DFT results

orthorhombic Pd3NaH2 (Cmmm) | r²SCAN | volume 11.4 Å³ per atom
orthorhombic Ga4PtPdSr2 (Amm2) | r²SCAN | elastic constant (C11) 88.1 GPa | elastic constant (C12) 67.0 GPa | elastic constant (C13) 33.9 GPa | elastic constant (C22) 130 GPa | elastic constant (C23) 36.1 GPa | elastic constant (C33) 79.4 GPa
cubic SnAgLi2 (F-43m) | r²SCAN | states at Fermi level with spin-orbit coupling 0.26 per eV per atom
cubic ZnBa2H6 (Fm-3m) | r²SCAN shifted to the HSE06 gap | onset of direct absorption at 10 per μm 3.67 eV | direct absorption at 589 nm 0.00 per μm | efficiency of an ideal solar cell 0.5 μm thick by direct absorption 5.9 %
tetragonal NiCoMn2 (P4/mmm) | r²SCAN | plasma frequency 3.98 eV | rms Fermi velocity 3.82 ×10⁵ m/s | resistivity times mean free path 15.0 ×10⁻¹⁶ Ω m² | lowest plasma frequency 3.83 eV | highest plasma frequency 4.05 eV | resistivity times mean free path along best axis 14.1 ×10⁻¹⁶ Ω m²
trigonal SnCrTlBr6 (P312) | r²SCAN+U+rVV10 shifted to the HSE06 gap | refractive index at long wavelengths 2.17 | electronic permittivity 4.71 | refractive index at 589 nm 2.33 | birefringence at long wavelengths 0.065 | birefringence at 589 nm 0.056 | onset of direct absorption at 1 per μm 1.94 eV
monoclinic GaAs3O9 (Cc) | r²SCAN+SOC | valence spin splitting 0.00 meV | conduction spin splitting 0.00 meV
monoclinic NpPbNa2Cl8 (P2/m) | r²SCAN+rVV10 | net magnetic moment 0.25 μB per atom
rhombohedral BiSn4Sb2 (R-3m) | r²SCAN+rVV10 | mean Bader basin volume (Sn) 27.3 Å³ | mean Bader basin volume (Bi) 33.7 Å³ | mean Bader basin volume (Sb) 32.2 Å³
monoclinic CdCu2SiSe2S2 (C2) | r²SCAN | distance to the next valence band 0.01 eV
monoclinic Ti2HfMg3N6 (C2/m) | r²SCAN | electron mass (along b) 0.39 m_e | electron mass (at 17° from the normal to the bc plane) 0.45 m_e | electron mass (at 17° from c) 0.64 m_e
monoclinic ScYSr2S4 (P2/m) | r²SCAN | mean Bader charge (Sr) 1.41 e | mean Bader charge (Y) 1.85 e | mean Bader charge (Sc) 1.69 e | mean Bader charge (S) -1.59 e
brannerite-type ZnV2O6 (C2/m) | r²SCAN | bulk modulus 61 GPa [experiment: bulk modulus = 129 GPa (monoclinic ambient phase, 300 K, high-pressure synchrotron powder XRD)]
fergusonite TaTbO4 | r²SCAN shifted to the HSE06 gap | refractive index at 589 nm (at 54° from a) 2.04 | refractive index at 589 nm (along b) 2.04 | refractive index at 589 nm (at 14° from c) 2.14
polar Dion–Jacobson phase Nb2NdCsO7 | r²SCAN | electrons per atom (filled shells, O 2p) 4.9 | band centre from the valence band top (filled shells, O 2p) -1.94 eV
monoclinic CuPdCa4 (C2/c) | r²SCAN | permittivity at 633 nm (ε1) -9.9 | permittivity at 633 nm (ε2) 6.8
cubic ScY6Te8 (Fm-3m) | r²SCAN+rVV10 | mean Bader charge (Y) 1.69 e | mean Bader charge (Sc) 1.59 e | mean Bader charge (Te) -1.47 e
triclinic C9H12Cu2N8O3 (P-1) | r²SCAN+rVV10 | electrons per atom (filled shells, Cu 3d) 9.2 | band centre from the valence band top (filled shells, Cu 3d) -2.07 eV | electrons per atom (filled shells, C 2p) 2.3 | band centre from the valence band top (filled shells, C 2p) -5.28 eV | electrons per atom (filled shells, O 2p) 4.8 | band centre from the valence band top (filled shells, O 2p) -3.98 eV
Zn2TeSe (I-42d) | GW (G0W0@r²SCAN) | calculated band gap 2.57 eV [experiment: ZnSe0.5Te0.5 (alloy, F-43m): band gap = 2.3 eV]
orthorhombic Zn2Sr4Ba (Cmmm) | r²SCAN | nearest neighbours (Zn–Zn) 2.39 Å | nearest neighbours (Sr–Zn) 3.34 Å | nearest neighbours (Ba–Sr) 4.11 Å
triclinic Ta3S8Br6 (P-1) | r²SCAN+rVV10 | mean Bader basin volume (Ta) 12.0 Å³ | mean Bader basin volume (S) 24.3 Å³ | mean Bader basin volume (Br) 34.8 Å³
monoclinic Cu3(CO3)2(OH)2 (P21/c) | r²SCAN | magnetisation 0.077 T
orthorhombic Ga4InPt3Gd2 (Cmc21) | r²SCAN | elastic constant (C11) 194 GPa | elastic constant (C12) 96.8 GPa | elastic constant (C13) 97.0 GPa | elastic constant (C22) 178 GPa | elastic constant (C23) 78.0 GPa | elastic constant (C33) 156 GPa
α-GaO2H (Pnma) | r²SCAN | shear modulus 82.7 GPa | Young's modulus 207 GPa | Poisson ratio 0.25 | density 5.20 g/cm³ | hydrostatic bulk modulus 137 GPa | universal anisotropy index 0.23 [experiment: density = 5.2 g/cm³ (orthorhombic)]